Simulation summary

- SnIn2ZnN4 (Pm, monoclinic): DFT (r2SCAN) ΔEf -0.05 eV per atom
- Ga2In2S3Se (R3m, rhombohedral): r2SCAN+D3(BJ) lattice parameter a 3.772 Å, c-axis lattice parameter 48.07 Å, crystallographic density Dx 4.576 g/cm3, mean nearest-neighbour distance 2.457 Å
- UFeGa (P-62m): DFT (PBEsol) lattice parameter a 6.433 Å, c-axis lattice parameter 3.916 Å, crystallographic density Dx 12.91 g/cm3, mean nearest-neighbour distance 2.568 Å; vs measured: a = 6.725 Å (Fe2P type)
- W2V6Ti3Ta (R-3m, rhombohedral), R-3m-type order, 12% pairs of dissimilar atoms: hybrid DFT (HSE06) calculated bandgap energy 0.00 eV
- SnBa4Ge3O12 (P1, triclinic), +1% (001) biaxial strain: DFT (PBEsol) harmonic average of the effective mass of holes over crystal directions 2.804 m_e, energy relative to the unstrained structure 0.926 meV per atom, average of the two in-plane principal stresses (tension taken as positive) 1.054 GPa
- SnTi4SiC2 (P-6m2, hexagonal): PET-OMat-S (machine-learned potential) (remark: without LO-TO splitting) ω_max(Γ) 613 cm^-1
- Pb2RuLiO6 (I4/m, tetragonal): DFT (r2SCAN) density of electronic states g(E) within roughly 0.2 eV on either side of the Fermi level 0.348 states/eV per atom
- Pb4Zn2S3Se3 (C2/m): HSEsol calculated bandgap energy 0.60 eV
- Ga3Pd4La2Si (P-4m2, tetragonal): SevenNet-0 (machine-learned potential) arithmetic mean of the Voigt and Reuss shear moduli 15.25 GPa, polycrystalline Young's modulus (Hill) 43.51 GPa, stiffness matrix element C11 117.5 GPa, stiffness matrix element C12 76.20 GPa, stiffness matrix element C13 95.75 GPa, stiffness matrix element C33 130.7 GPa
- hcp In (P63/mmc): RPA@r2SCAN E − E(I4/mmm) 13.86 meV per atom
- PtS2 (platinum(IV) sulfide) (R-3m, rhombohedral), pressure: 8 GPa: r2SCAN+D3(BJ) atomic volume 19.2 Å³/atom; vs measured: PtS2 (P-3m1) at ambient pressure: volume = 18.26 Å³/atom (diffraction)
- hexagonal WC (P-6m2), +3% uniaxial strain along [11-20], other dimensions held: hybrid DFT (HSE06) density of electronic states g(E) within roughly 0.2 eV on either side of the Fermi level 0.094 states/eV per atom, energy relative to the unstrained structure 21.66 meV per atom, uniaxial stress σ (positive in tension) 21.55 GPa